A (100)-oriented surface of MgSiO$_{3}$ (C2/m) (18.8 Å thick) was studied in revPBE, where its valence band maximum below the vacuum level equals 7.58 eV. Within DFT-LDA, a (11$\bar{2}$0)-oriented surface of alpha-GeTe (R3m) (16.9 Å thick) is found to have an electron affinity (EA) of 4.39 eV. In the lab, GeTe (R3m) shows an electron affinity of 4.2 eV (2e+20 carriers per cm³, from Al-Al2O3-GeTe junction, tunnelling). Within DFT (PBE), TaNbC$_{2}$ (Pmma) is found to have a N(E) within ~0.4 eV of E$_{F}$ of 0.406 states/eV per atom. Within MEAM (force field), Fe3Ni (Fm-3m) (remark: doubtful: the cell and its end members may not have kept one structure) is found to have a ΔH$_{mix}$ from the Im$\bar{3}$m end members Fe and Ni of -69.99 meV per atom. Within DFT (PBEsol), a (10$\bar{1}$0)-oriented surface of NiCu$_{2}$Al$_{3}$ (P$\bar{3}$m1) (3.6 Å thick) is found to have an average nearest-neighbor distance ⟨d$_{NN}$⟩ of 2.438 angstrom, a film thickness measured between the outermost atomic centers of 2.329 angstrom and a smallest interatomic separation of 2.399 angstrom. Within DFT (PBEsol), InScF6(10-10) (No. 148) (4.9 Å thick film) is found to have an average nearest-neighbor distance ⟨d$_{NN}$⟩ of 1.986 angstrom and a smallest interatomic separation of 1.807 angstrom. Within DFT-LDA, Sn2S3Se (R-3m) (remark: doubtful: it includes the strain energy of another functional's geometry) is found to have a formation enthalpy of -0.46 eV per atom. A neutral vacant tantalum site (next to 8 Ta) in Ta$_{3}$Nb (Fm$\bar{3}$m) (calculated in a cell of 32 atoms) was studied in r2SCAN+rVV10, where its N(E) within ~0.4 eV of E$_{F}$ equals 1.168 states/eV per atom. Within HSEsol, In2GaB3N3P3 (P31m) is found to have a theoretical energy gap of 0.80 eV. Within DFT (PBE), TiVO$_{4}$ (Pmn2$_{1}$) is found to have a largest atomic spin magnetic moment of 0.891 μ_B. Si$_{4}$GeC (Pm) was studied in DFT (PBEsol), where its unit-cell edge length a equals 7.467 angstrom, its unit-cell parameter b equals 3.192 angstrom and its lattice constant c equals 8.396 angstrom. BiSbSeTe$_{2}$ (R3m) was studied in DFT (r2SCAN), where its theoretical minimum vertical band gap equals 0.170 eV. A (001)-oriented surface of lautite (CuAsS) (8.0 Å thick) was studied in PBE+D4, where its work function Φ equals 4.83 eV. A 2D sheet of GeSb$_{2}$Te$_{4}$ (R3m) (1-layer) was studied in hybrid DFT (HSE06), where its theoretical energy gap equals 0.55 eV. A thin (0001)-oriented layer of Cu (thickness ≈ 13 Å, Ir substituted for the outermost Cu) was studied in DFT-LDA, where its N(E) within ~0.2 eV of E$_{F}$ equals 0.777 states/eV per atom. Within DFT-LDA, Sc$_{3}$GaC (Pm$\bar{3}$m) is found to have a N(E) within ~0.4 eV of E$_{F}$ of 0.354 states/eV per atom. Within MACE-MPA-0 (machine-learned potential), YInAsBr$_{3}$ (Pmmm) is found to have a cell volume per atom of 31.4 Å³ per atom. Within DFT (PBEsol), NiIn$_{4}$ (Ccce) is found to have a formation enthalpy of -0.05 eV per atom. A neutral C-on-Ti antisite in TiSiC2 (R3m) (64-atom cell, from the pure elements) was studied in DFT (r2SCAN) (remark: doubtful: it includes the strain energy of another functional's geometry), where its defect formation energy equals 4.28 eV. Within PBE+D3(BJ), niobium replacing molybdenum in WMoS$_{2}$Se$_{2}$ (P$\bar{6}$m2) (1/4 substitution) is found to have a unit-cell edge length a of 3.240 angstrom, a lattice constant c of 12.28 angstrom, an average of the 6 shortest interatomic distances from the doping site of 2.446 angstrom and a relative variation of the volume per atom of 0.497 %. Within PBEsol+D3(BJ), a sheet of LiOH (P4/nmm) (4 layers) is found to have an electron affinity (EA) of 0.96 eV. A (11$\bar{2}$0)-oriented surface of CuPt-type InGaP$_{2}$ (10.0 Å thick) was studied in DFT (r2SCAN), where its electron affinity (EA) equals 4.13 eV. ZrTiO$_{4}$ (I$\bar{4}$m2) was studied in r2SCANh, where its theoretical energy gap equals 3.42 eV. In the lab, ZrTiO4 (alloy, Pbcn) shows a band gap of 3.65 eV (diffuse reflectance at room temperature). Within DFT (PBEsol), the (111) surface of bcc Fe (Im-3m) (4.9 Å film) is found to have a work function Φ of 3.60 eV. Measurements on it find a work function of 4.81 eV ((111) face). B2 IrAl was studied in DFT (r2SCAN) (remark: doubtful: it includes the strain energy of another functional's geometry), where its formation enthalpy equals -1.06 eV per atom. As measured, it has a formation enthalpy of -185 kJ/mol (give or take 0.018, by direct synthesis calorimetry). Within optB88-vdW, a neutral germanium-on-tin antisite defect in SnGeSe$_{2}$ (Pmc2$_{1}$) (pure-element reservoirs, 32-atom supercell) is found to have a defect formation energy of 0.33 eV. Within DFT (PBEsol), a (11$\bar{2}$0)-oriented surface of Y$_{2}$ScAlO$_{6}$ (P$\bar{6}$m2) (3.5 Å thick) is found to have an electron affinity (EA) of 2.32 eV. Within revTPSS, a (001)-oriented surface of rutile MgF$_{2}$ (P4$_{2}$/mnm) (7.7 Å thick) is found to have an electron affinity (EA) of 1.57 eV. A neutral Zn-on-In antisite in spinel ZnIn2O4 (Fd-3m) (28-atom cell) was studied in DFT (PBE) (remark: doubtful), where its total magnetization of the cell equals 0.000 μ_B and its largest atomic spin magnetic moment equals 0.000 μ_B. Within DFT (PBEsol), phosphorus incorporated on the nitrogen sublattice in MoTi2CN2 (No. 187) (1 out of 8) is found to have a N(E) within ~0.4 eV of E$_{F}$ of 0.570 states/eV per atom. A (11$\bar{2}$0)-oriented surface of MgTiNi$_{2}$Bi$_{2}$ (R3m) (4.3 Å thick) was studied in DFT (PBEsol), where its average nearest-neighbor distance ⟨d$_{NN}$⟩ equals 2.425 angstrom, its film thickness measured between the outermost atomic centers equals 2.924 angstrom and its smallest interatomic separation equals 2.235 angstrom. In$_{3}$P$_{2}$As (Cm) was studied in PET-OMat-S (machine-learned potential), where its bulk modulus K equals 53 GPa.